First-principles data

[r²SCAN+rVV10] GeS3 (space group C2/m): computed least direct gap = 2.69 eV
[r²SCAN+rVV10] HgPbPd2 (space group Fm-3m), (211) face: work function = 4.43 eV
[HSE] AcAlNaNbO6 (space group R3): computed band gap = 4.48 eV
[r²SCAN] MoN2Sc (space group C2/m): density = 6.59 g/cm³, energy above competing phases = 77 meV/atom, cohesive energy = 6.10 eV/atom
[r²SCAN+rVV10] BiF2MoNNi2O4 (space group Cm), (110) face (remark: may be polar): surface energy = 0.87 J/m²
[r²SCAN] BClF10 (space group P4/n), (102) face: surface energy = 0.16 J/m²
[r²SCANh] AuCsI4O12 (space group P-1): computed least direct gap = 3.26 eV, computed band gap with spin-orbit coupling = 3.23 eV, density = 5.52 g/cm³, energy above competing phases = -18 meV/atom [measured: AuCsI4O12 (C2): band gap 2.6 eV]
[r²SCAN] ScW (space group R-3m): volume = 19.4 Å³ per atom
[r²SCAN+U] Cu2Ni2O5 (space group P2/m): energy of formation = -0.89 eV per atom
[r²SCAN+rVV10] tantalum diselenide (space group P-3m1), nonmagnetic calculation: volume = 22.3 Å³ per atom [measured: TaSe2 (P63/mmc): volume 21.58 Å³/atom (diffraction)]
[derived from G0W0@HSE06] TlAgBiF6 (space group Cmmm): widening of HSE06's gap by G0W0 = 1.60 eV
[r²SCAN] Pd2CuHg (space group P4/mmm): bulk modulus = 149 GPa